DFT results

| formula | symmetry | system | observed | method | remark | mean atomic volume [Å³/atom] |
|---|---|---|---|---|---|---|
| 1T-TiS2 | P-3m1 | +1% uniaxial strain along [11-20] | unstrained TiS2 (P-3m1): volume = 18.96 Å³/atom (diffraction) | rVV10 | - | 19.6 |
| rhombohedral InGaP2 | R3m, no. 160 | - | - | GFN1-xTB (tight binding) | - | 24.1 |
| cubic Zr6CdAg | Pm-3, no. 200 | - | - | r2SCAN | - | 21.7 |
| tetragonal Cu2In2SnSb | P-4m2, no. 115 | - | - | TM | - | 21.0 |
| monoclinic MnRh2 | C2/m, no. 12 | - | - | WC | not the ground state | 13.3 |
| trigonal NbTaS3Te | P3m1, no. 156 | - | - | HSE06+D3(BJ) | - | 19.6 |
| hexagonal LaRu | P6_3/mmc, no. 194 | - | - | r2SCAN | - | 25.5 |
| tetragonal ZrGaZn2 | I4/mmm, no. 139 | - | - | HSE06 | - | 17.2 |
| cubic Ti6Al2C | Fm-3m, no. 225 | - | - | r2SCAN | - | 15.5 |
| FeMn4 | I4/m | at 12 GPa | - | HISS | - | 14.8 |
| tetragonal HfZrLi2 | P4mm, no. 99 | - | - | rev-vdW-DF2 | - | 21.5 |
| orthorhombic InGaAs2 | Cmmm, no. 65 | - | - | r2SCAN-L | - | 27.2 |
| hexagonal FrLuTe2 | P6_3/mmc, no. 194 | - | - | r2SCAN+SOC | - | 39.1 |
| orthorhombic Sc3AlO | Pmmm, no. 47 | - | - | rev-vdW-DF2 | - | 17.0 |
| Ti2NbZn | Fm-3m | - | - | PET-OMat-S (machine-learned potential) | - | 16.5 |
| orthorhombic Cd3ZnTe3S | Pmm2, no. 25 | ε_[001] = +2%, uniaxial | - | PBEsol | - | 30.0 |